First-principles data

We ran HSE06 hybrid DFT on nickel substituting for iridium in tetragonal Pt$_2$IrMn [P4/mmm, no. 123] (1/8 substitution) and found that its density of states N(E) averaged over approximately E$_F$ ± 0.4 eV is 0.540 states/eV per atom, its spin polarization near E$_F$ is -1.45 %, its total spin magnetic moment of the cell is 1.802 Bohr magnetons and its max. atomic spin moment m$_s$ is 4.309 Bohr magnetons.
Measurements on WS2 (R3m) find an optical gap of 2.0 eV (nanostructure, 1 layer, 295 K, photoluminescence). When a sheet of 3R-WS$_2$ [R3m, no. 160] (4 ML) is calculated with TASK, the calculated bandgap energy is 1.3 eV.
When Na2ScSbSe2S2 [#10] is calculated with r2SCAN meta-GGA, the B$_0$ is 47 GPa.
When a neutral aluminum-on-scandium antisite (8-fold site) in tetragonal AlCu$_2$Sc$_3$ [P4/mmm, no. 123] (24-atom host supercell) is calculated with r²SCAN-L, the density of states N(E) averaged over approximately E$_F$ ± 0.4 eV is 0.683 states/eV per atom.
When the tetragonal InNi$_8$(1 1 0) surface [I4/mmm, no. 139] (10.7 Å thick) is calculated with BEEF-vdW (remark: doubtful: it includes the strain energy of another functional's geometry), the surface formation energy is 2.3 J m⁻².
We ran r2SCAN meta-GGA on Ru6CuIr2Co6 [Cm] (remark: not the ground state; doubtful: it includes the strain energy of another functional's geometry) and found that its Ru$_2$IrCo$_2$–Ru$_2$CuCo$_2$ mixing energy (R3m endmembers as reference) is 7.826 meV atom⁻¹.
Experiment gives undoped MoCaO4 (I41/a) a band gap of 3.87 eV (powder, optical band gap). When potassium substituting for molybdenum in scheelite-type MoCaO$_4$ (1/8 substitution) is calculated with PBEsol+SOC, the calculated largest energy gap near the Fermi level is 1.623 eV and the calculated gap between the highest occupied and lowest unoccupied levels is 0.000 eV.
When a (11-20) film of VTa$_2$C$_2$ (slab thickness of about 9 Å, indexed in the ordered cell, Ta atoms nearest the surface replaced with Hf) is calculated with r2SCAN meta-GGA, the density of states N(E) averaged over approximately E$_F$ ± 0.2 eV is 0.389 states/eV per atom.
We ran r2SCAN meta-GGA on tetragonal SnPdRh$_2$ [I4/mmm, no. 139] and found that its V/N is 15 Å³/atom.
We ran PET-MAD-S 1.6 (machine-learned potential) on monoclinic Ta$_2$Hf$_2$MoZr$_3$C$_4$N$_4$ [C2/m, no. 12] and found that its B$_0$ is 232 GPa.
Measurements on undoped SnHgCu2S4 (I-42m) find a band gap of 0.9 eV (powder, diffuse reflectance). We ran HSE06 hybrid DFT on lithium substituting for copper in tetragonal SnHgCu$_2$S$_4$ [I$\bar{4}$2m, no. 121] (1/8 substitution) and found that its calculated largest energy gap near the Fermi level is 0.954 eV and its calculated gap between the highest occupied and lowest unoccupied levels is 0.954 eV.
When ruthenium substituting for silicon in hexagonal Hf$_5$Si$_3$ [P6$_3$/mcm, no. 193] (1/12 substitution) is calculated with HSE12s, the density of states N(E) averaged over approximately E$_F$ ± 0.4 eV is 0.461 states/eV per atom.